First-principles data

- monoclinic Na2CdGe2Se6 in Cc, no. 9: B3LYP (remark: it relaxed far from the starting structure) calculated band gap 2.57 eV
- rutile ZnF2 in P42/mnm: B3LYP calculated band gap 6.19 eV; vs experiment: band gap 7.0 eV
- cotunnite (lead(II) chloride) in Pnma, no. 62, geometry optimized at the r²SCAN+rVV10 level: HLE17 calculated band gap 4.76 eV; vs experiment: band gap 4.86 eV (probably a direct gap, at an unstated temperature, from optical spectra, on microcrystals embedded in NaCl)
- spinel-type potassium zinc cyanide: vdW-DF3-opt2 calculated band gap 5.97 eV
- orthorhombic BaHgSe2 in Pmc21, no. 26: r2SCANh calculated band gap 1.67 eV; vs experiment: band gap 1.56 eV (optical diffuse reflectance spectroscopy)
- orthorhombic KGaSnSe4 in I222, no. 23, geometry optimized at the r²SCAN+rVV10 level: PBE0 calculated band gap 3.30 eV; vs experiment: KGaSnSe4 (β, monoclinic): band gap 1.73 eV (composition K0.996Ga1.038Sn0.963Se4)
- cubic perovskite barium zirconate, structure relaxed at the r²SCAN level: PBE0 calculated band gap 5.44 eV; vs experiment: band gap 5.3 eV (cubic perovskite)
- tetragonal Pb4Ga4GeS12 in P-421c, no. 114: PBE0 calculated band gap 3.88 eV; vs experiment: band gap 2.35 eV (optical spectrum)
- orthorhombic CsTmCdTe3 in Cmcm, no. 63: DFT-HSE06 (remark: 4f levels left out) calculated band gap 2.28 eV; vs experiment: band gap 2.01 eV (orthorhombic)
- monoclinic aluminum molybdate: B3LYP calculated band gap 5.60 eV
- orthorhombic BaLa2In2Se7 in Pbam, no. 55: HSE06+D3 calculated band gap 1.49 eV
- chalcopyrite zinc germanium phosphide in I-42d, no. 122: HSE06+D3 calculated band gap 1.87 eV; vs experiment: band gap 2.0 eV (single crystal, absorption edge and electroreflectance)
- tetragonal cadmium telluromolybdate (CdMoTeO6) in P-421m, no. 113, geometry optimized at the r²SCAN+rVV10 level: r2SCAN0 calculated band gap 5.27 eV; vs experiment: band gap 3.59 eV (tetragonal)
- monoclinic KCu3S2 in C2/m, no. 12, structure relaxed at the r²SCAN level: HISS calculated band gap 1.99 eV; vs experiment: band gap 1.46 eV (powder, UV-vis absorption)
- orthorhombic Cs4Ge(P2Se6)2 in Pca21, no. 29: BEEF-vdW calculated band gap 1.31 eV; vs experiment: Cs4Ge(P2Se6)2 (orthorhombic): band gap 2.0 eV
- Tm2CdS4 thiospinel, structure relaxed at the r²SCAN level: r2SCAN+U, with Tm³⁺ and U = 5 eV calculated band gap 1.54 eV; vs experiment: optical gap 2.4 eV (spinel, approximate, optical absorption)
- orthorhombic PbVO2(SeO3)F in Pbca, no. 61, structure relaxed at the r²SCAN level: HSE06 with spin-orbit coupling calculated band gap 4.00 eV; vs experiment: PbVO2(SeO3)F (orthorhombic): band gap 2.69 eV
- scheelite-type PbWO4 in I41/a, on the r2SCAN structure: an optimally tuned hybrid with spin-orbit coupling calculated band gap 4.67 eV; vs experiment: optical gap 4.3 eV (exciton peak from polarized reflectivity)
- cubic silver orthophosphate, structure relaxed at the r²SCAN level: DD-RSH-CAM with spin-orbit coupling calculated band gap 3.09 eV
- monoclinic K2EuSiSe5 in P21/c, no. 14, geometry optimized at the r²SCAN+rVV10 level: B3LYP calculated band gap 2.11 eV; vs experiment: band gap 2.0 eV (monoclinic)
- tetragonal cesium superoxide: DFT-HSE06 calculated band gap 2.05 eV
- orthorhombic LaGaO3 in Pnma, on the r2SCAN structure: B3LYP calculated band gap 5.70 eV; vs experiment: band gap 4.4 eV (orthorhombic perovskite)
- cubic double perovskite barium zinc tungstate, structure relaxed at the r²SCAN level: B3LYP calculated band gap 4.86 eV
- K2CuGa3Se6 in C2/c, on the r2SCAN+rVV10 structure: DD-RSH-CAM with spin-orbit coupling calculated band gap 3.14 eV
- cubic barium stannate in Pm-3m, no. 221, structure relaxed at the r²SCAN level: B3LYP calculated band gap 2.74 eV; vs experiment: band gap 3.1 eV (perovskite)
- orthorhombic BaHgS2 in Pmc21, no. 26: HSE06+D3 calculated band gap 2.04 eV
- trigonal cesium bismuth bromide (Cs3Bi2Br9) in P-3m1, no. 164: B3LYP calculated band gap 3.79 eV; vs experiment: band gap 2.5 eV
- tetragonal iron trigallide (FeGa3) in P42/mnm, no. 136: PBE0 calculated band gap 1.57 eV
- tetragonal CsAg5Te3 in P42/mnm, no. 136, geometry optimized at the r²SCAN+rVV10 level: HISS calculated band gap 0.70 eV
- hexagonal terbium indate (TbInO3) in P63cm, no. 185: vdW-DF-cx (remark: 4f levels left out) calculated band gap 2.10 eV
- orthorhombic CsGdZnTe3 in Cmcm, no. 63, geometry optimized at the r²SCAN+rVV10 level: r2SCAN0 calculated band gap 2.98 eV; vs experiment: band gap 2.12 eV (orthorhombic, approximate)
- monoclinic KInS2 in C2/c, no. 15, geometry optimized at the r²SCAN+rVV10 level: LC-ωPBE calculated band gap 8.25 eV